Computed values

1. bct Sn (space group I4/mmm): PBE volume per atom 27.7 A^3/atom [experiment: volume = 29.51 Å³/atom (diffraction)]
2. orthorhombic lithium chloride (space group #71), under +1.5% of biaxial strain in the (110) plane: PBEsol a 3.562 Å, cell length b 3.632 Å, unit-cell parameter c 5.137 Å
3. tetragonal Ag$_{3}$Al (space group #139): EAM (force field) volume per atom 16.9 A^3/atom
4. ordered AlSe$_{0.5}$S$_{0.5}$, bromine substitutional on selenium in a sheet, 1 in 9: HSE06 (remark: doubtful) net spin magnetic moment per cell 1 Bohr magnetons
5. tetragonal ordered Hf$_{0.5}$Zr$_{0.5}$O$_{2}$ (space group #115), neutral zirconium-on-hafnium antisite, 24-atom cell: PBEsol average outward movement of the atoms coordinating the defect site -0.006 Å, largest displacement magnitude among host-lattice atoms 0.019 Å
6. monoclinic CoNiAl$_{5}$ (space group #8): PBEsol volume per atom 13.7 A^3/atom
7. cubic Be$_{4}$TiV (space group #216): SevenNet-0 (machine-learned potential) formation energy per atom -0.24 eV atom⁻¹
8. trigonal Hf$_{2}$ZrC$_{3}$ (space group #164), (10-10)-oriented surface, 8.5 Å film: PBEsol vacuum work function 3.91 eV